First-principles data

AlSbO4 (aluminium antimonate) [P3_121] / PBE / calculated Eg: 2.7 eV
TaNbO5 [Pmn2_1], under uniaxial strain of +0.5% in the [010] direction / WC / calculated Eg: 1.9 eV
ordered W0.5Mo0.5S1.75Se0.25 [Cm], under uniaxial strain of +1% in the [001] direction / GFN1-xTB (tight binding) / calculated Eg: 1.7 eV
Y2MnCoO6 [P-6m2] / HSE06 (remark: not the ground state) / calculated Eg: 0.0 eV
Ta3MoS5Se3 [Cm] / r2SCAN / calculated Eg: 0.0 eV
HfWO5 [Pm], -1.5% biaxial strain in the (100) plane / PBEsol / calculated Eg: 0.8 eV
ordered Cd0.5Hg0.5S0.5Se0.5 [P3m1], (0001) in-plane biaxial strain of -1% / LDA / calculated Eg: 0.0 eV
NiCuAl [I4mm], (100) in-plane biaxial strain of +1% / PBEsol / calculated Eg: 0.0 eV
ordered CoGe0.25Si0.75 [R3], external pressure of 5 GPa / B3LYP (remark: doubtful: the step to a band edge, which was taken from another method's bands, may not hold here) / calculated Eg: 0.6 eV
CdSiNCl [P3m1] / rev-vdW-DF2 / calculated Eg: 0.0 eV
Ta3Mn3Sn2 [P-6m2] / AM05 / calculated Eg: 0.0 eV
3R-MoSSe [R3m], +1% uniaxial strain along [11-20] / LDA (VWN) / calculated Eg: 0.6 eV; vs experimental value: MoSSe (P3m1): band gap 1.96 eV (film, 1 layer, 13 K, scanning tunnelling spectroscopy)